{"formula": "orthorhombic Ba1 Ca2 O9 Ti3", "sg": "Cmmm", "xc": "GGA-PBE", "formation energy from the elements [eV per atom]": -3.08}
{"formula": "rhombohedral Ge3 Si5 Sn2", "sg": "R3m", "case": "uniaxial [0001] strain of +2.4%", "xc": "LDA", "total energy per atom referenced to zero strain [meV per atom]": 5.977, "uniaxial normal stress (compression negative) [GPa]": 3.443}
{"formula": "rhombohedral Mg2 O5 Zn3", "sg": "R3m", "xc": "GGA-PBEsol", "effective mass of electrons [m_e]": 0.23}
{"formula": "wurtzite CdTe", "sg": "P63mc", "xc": "SevenNet-0 (machine-learned potential)", "V/N [Å3/atom]": 36.4, "lab value": "CdTe (F-43m): volume = 34.01 Å³/atom (diffraction)"}
{"formula": "B2 NiMn", "case": "at 1.5 gigapascals", "xc": "GGA-PBEsol", "net spin moment [Bohr magnetons per atom]": 2.15}
{"formula": "KVOSe", "sg": "Pmm2", "xc": "GGA-PBEsol", "electronic density of states near the Fermi level (within about 0.2 eV) [states/eV per atom]": 0.410, "Fermi velocity averaged over the Fermi surface [10⁵ m/s]": 2.514, "spin polarization around the Fermi energy [%]": 98.01, "largest single-site spin moment (m_max) [Bohr magnetons]": 1.821}
{"formula": "orthorhombic Cu1 Pd3", "sg": "Pmmm", "xc": "AM05", "lowest optical-branch frequency at the BZ center (negative for an imaginary mode) [cm⁻¹]": 94.20}
{"formula": "tetragonal As2 In5 P2 Sb1", "sg": "I-4m2", "xc": "MACE-MPA-0 (machine-learned potential)", "formation energy from the elements [eV per atom]": -0.20}
{"formula": "Tl2As2SnS6", "sg": "P-3", "case": "+1.2% biaxial strain in the (0001) plane", "xc": "LDA", "harmonic average of the effective mass of holes over crystal directions [m_e]": 1.442}
{"formula": "orthorhombic Pb2 S1 Se2 Sn1", "sg": "Immm", "case": "uniaxial [100] strain of -0.75%", "xc": "GGA-PBEsol", "unit-cell parameter a [Å]": 4.191, "cell length b [Å]": 6.004, "c-axis length [Å]": 12.77, "D_calc [g/cm3]": 7.477, "⟨dNN⟩ [Å]": 2.949, "d_min(Se–first shell) [Å]": 2.961}
{"formula": "monoclinic Mo1 Se8 W3", "sg": "Pm", "xc": "PBE+D3(BJ)", "mean Se-site bond distance (CN = 3) [Å]": 2.566}
{"formula": "δ-HAlO2", "sg": "Pmn21", "case": "at 5 gigapascals", "xc": "GGA-PBE", "remark": "without LO-TO splitting", "highest phonon wavenumber at q = 0 (without LO–TO splitting) [cm⁻¹]": 2293, "lab value": "HAlO2 (boehmite, orthorhombic, Cmc21) at ambient pressure: highest zone-centre phonon = 3290 cm⁻¹ (powder, 300 K, FTIR)"}